Calculated properties

cubic BaCu3Ti4O12 in Im-3, no. 204 by HSE06 => theoretical smallest direct gap 3.28 eV
triclinic C9H20Cl2N2O5Pt in P-1, no. 2 by HSE06 => theoretical smallest direct gap 4.13 eV, theoretical E_gap with SO coupling 4.10 eV, theoretical SOC-corrected minimum direct gap 4.11 eV
monoclinic Er2CuB4O10 in P21/c, no. 14 by r2SCAN (remark: 4f levels left out) => theoretical smallest direct gap 1.41 eV
orthorhombic KGaH2 in Pnma, no. 62 by HSE06 => theoretical smallest direct gap 2.36 eV, theoretical E_gap with SO coupling 2.30 eV
monoclinic BaTm6Ge7O24 in P21/m, no. 11 by HSE06 (remark: 4f levels left out) => theoretical smallest direct gap 5.63 eV
C13H10I2N2O in C2/c by HSE06 => theoretical smallest direct gap 4.18 eV, theoretical E_gap with SO coupling 4.15 eV, theoretical SOC-corrected minimum direct gap 4.15 eV
triclinic C10H11ClO2 in P-1, no. 2 by HSE06 => theoretical smallest direct gap 4.06 eV, theoretical E_gap with SO coupling 4.05 eV
MgCd(NO2)4·2H2O in C2/c by HSE06 => theoretical smallest direct gap 4.56 eV, theoretical E_gap with SO coupling 4.53 eV
rhombohedral Sn2O3 (tin sesquioxide) in R-3, no. 148 by HSE06 => theoretical smallest direct gap 3.50 eV, theoretical E_gap with SO coupling 3.20 eV, theoretical SOC-corrected minimum direct gap 3.48 eV
monoclinic BaAg2SiTe2Se2 in C2, no. 5 by r2SCAN+rVV10 => theoretical smallest direct gap 0.49 eV, theoretical E_gap with SO coupling 0.50 eV
monoclinic Na2USnCl8 in P2/m, no. 10 by HSE06 => theoretical smallest direct gap 2.11 eV
orthorhombic perovskite cesium lead trichloride by HSE06 => theoretical smallest direct gap 3.13 eV, theoretical E_gap with SO coupling 1.96 eV, theoretical SOC-corrected minimum direct gap 1.96 eV
BaTaF7 in P21/m by HSE06 => theoretical smallest direct gap 8.04 eV, theoretical E_gap with SO coupling 7.94 eV, theoretical SOC-corrected minimum direct gap 8.01 eV
monoclinic CaEu2MoO6 in P21/c, no. 14 by HSE06 => theoretical smallest direct gap 0.24 eV
Cs2Rb2TeSe in P4mm by HSE06 => theoretical smallest direct gap 2.66 eV, theoretical E_gap with SO coupling 2.51 eV, theoretical SOC-corrected minimum direct gap 2.51 eV
tetragonal CaGa2SiN4 in I-42m, no. 121 by HSE06 => theoretical smallest direct gap 3.47 eV, theoretical E_gap with SO coupling 3.11 eV
Na3AuIn3O8 in C2/m by HSE06 => theoretical smallest direct gap 2.11 eV, theoretical E_gap with SO coupling 1.70 eV
orthorhombic Rb2ZrSe3 in Cmcm, no. 63 by HSE06 => theoretical smallest direct gap 2.06 eV, theoretical E_gap with SO coupling 2.04 eV
monoclinic Sr2ZnBiN in P21/m, no. 11 by HSE06 => theoretical smallest direct gap 0.73 eV, theoretical E_gap with SO coupling 0.61 eV, theoretical SOC-corrected minimum direct gap 0.61 eV
cubic Rb6VCl8 in Fm-3m, no. 225 by HSE06 => theoretical smallest direct gap 3.60 eV
hexagonal DyTmH2Cl4 in P-6m2, no. 187 by r2SCAN+rVV10 (remark: 4f levels left out) => theoretical smallest direct gap 4.74 eV
tetragonal Sr3Sn2 in P43212, no. 96 by HSE06 => theoretical smallest direct gap 0.82 eV, theoretical E_gap with SO coupling 0.52 eV, theoretical SOC-corrected minimum direct gap 0.79 eV
monoclinic Ra2EuBiO6 in C2/m, no. 12 by HSE06 => theoretical smallest direct gap 3.23 eV
orthorhombic MgMn4O8 in Imm2, no. 44 by r2SCAN+U => theoretical smallest direct gap 1.09 eV
monoclinic Ag4Ni3Sb2O10 in C2/m, no. 12 by HSE06 => theoretical smallest direct gap 2.04 eV, theoretical E_gap with SO coupling 2.03 eV
MgGeO3 in Pbca by HSE06 => theoretical smallest direct gap 4.99 eV, theoretical E_gap with SO coupling 4.99 eV [lab value: optical gap 5.68 eV (polycrystal, 295 K, diffuse reflectance)]
Na2MnThSe4 in P2/m by r2SCAN+rVV10 => theoretical smallest direct gap 1.45 eV, theoretical E_gap with SO coupling 1.45 eV
orthorhombic ordered Sr0.25Ca0.75Te in Cmmm, no. 65 by r2SCAN+rVV10 => theoretical smallest direct gap 1.92 eV, theoretical E_gap with SO coupling 1.65 eV
orthorhombic HgCrO4 (mercuric chromate) in Cmcm, no. 63 by HSE06 => theoretical smallest direct gap 2.74 eV, theoretical E_gap with SO coupling 2.70 eV, theoretical SOC-corrected minimum direct gap 2.70 eV
CsOH·3H2O in P21/c by HSE06 => theoretical smallest direct gap 6.51 eV, theoretical E_gap with SO coupling 6.51 eV
triclinic C13H11ClN2O2 in P-1, no. 2 by HSE06 => theoretical smallest direct gap 2.53 eV, theoretical E_gap with SO coupling 2.50 eV
AgNiF3 in Pnma by HSE06 => theoretical smallest direct gap 3.90 eV